DFT results

ordered Sn₀.₅Ge₀.₅S₂ (space group P3m1, #156) by PBE+D3(BJ) → calculated energy gap 0.50 eV
Sn₅S₂Se₂Te (space group Imm2, #44), -0.75% isotropic strain within the (010) plane by DFT-PBEsol → calculated energy gap 0.00 eV
Nb2SSe2Te (space group P3m1), on the lattice of Mo2SSe2Te by DFT-PBEsol → calculated energy gap 0.00 eV
InGa₄P₂Sb₃ (space group R3m, #160), +1.5% isotropic strain within the (0001) plane by PW91 → calculated energy gap 0.00 eV
CoPtNi (space group Imm2, #44), +2% biaxial (001) strain at constant perpendicular cell length by DFT (LDA) → calculated energy gap 0.00 eV
HgCdSeTe (space group P3m1, #156) by PBE0 → calculated energy gap 1.13 eV
IrPdGe₂ (space group P2₁, #4) by DFT (LDA) → calculated energy gap 0.00 eV
α-trilithium antimonide by PBE0@PBE → calculated energy gap 1.53 eV [measured: band gap = 1.0 eV (α, Na3As type, thermal gap, approximate)]
27R-carborundum, uniaxially strained by +2% along [1-100] by DFT (LDA) → calculated energy gap 1.89 eV [measured: unstrained SiC (6H, P63mc): band gap = 3.0 eV (UV-Vis-NIR transmission)]
YRu₂P₂ (space group I4/mmm, #139) by LAK → calculated energy gap 0.00 eV
ordered Mg₀.₅Zn₀.₅O (space group P-4m2, #115) by hybrid DFT (HSE06) → calculated energy gap 3.56 eV [measured: Mg0.5Zn0.5O (alloy): band gap = 4.5 eV (film, metastable solid solution)]
Zn₃S₂Se (space group Cc, #9) by DFT-PBEsol → calculated energy gap 1.94 eV
ordered In₀.₅Ga₀.₅Se (space group R3m, #160) by PBE+D3 → calculated energy gap 0.33 eV
zinc-blende gallium(III) nitride, +2.4% isotropic strain within the (001) plane by GLLB-SC → calculated energy gap 2.64 eV [measured: unstrained GaN (zincblende, F-43m): band gap = 3.23 eV (direct, modulated photoreflectance)]
LiC (space group I4₁/acd, #142) by HSE06@PBE → calculated energy gap 4.49 eV
AuAlCl₄ (space group R-3m, #166) by DFT (r2SCAN) → calculated energy gap 0.00 eV
In₂GeSiO₇ (space group Cm, #8), +1.5% uniaxial deformation along [100], cell otherwise fixed by PBE0@PBE → calculated energy gap 4.89 eV
ordered Zr₀.₅Ti₀.₅O₂ (space group I-4m2, #119), uniaxially strained by -2.4% along [110] by DFT-PBEsol → calculated energy gap 2.33 eV [measured: unstrained Zr0.5Ti0.5O2 (alloy, Pbcn): band gap = 3.65 eV (diffuse reflectance at room temperature)]
PbAl₂TiO₆ (space group R32, #155) by TPSS → calculated energy gap 0.82 eV
RuCoNiGe₆ (space group Imm2, #44), fixed RuCoNiSi₆ cell by DFT (r2SCAN) → calculated energy gap 0.00 eV
Sr₂ZrLaO₆ (space group Fm-3m, #225) by DFT (LDA) → calculated energy gap 0.00 eV
CdO, sheet, -1.2% biaxial strain in its plane by PBE+SOC → calculated energy gap 0.00 eV
ordered Sn₀.₂Si₀.₈C (space group I-4m2, #119) by hybrid DFT (HSE06) → calculated energy gap 1.93 eV
MgGeAs2 (space group Pna21) by PBE0@PBE → calculated energy gap 2.16 eV